Computed values

| formula | symmetry | method | cell volume per atom [Å³ per atom] | observed |
|---|---|---|---|---|
| PdIn$_2$SiSe$_6$ | P3$_1$ | r2SCAN+rVV10 | 26.4 | - |
| polonium(IV) oxide | Fm$\bar{3}$m | r²SCAN | 13.5 | volume 14.93 Å³/atom (diffraction) |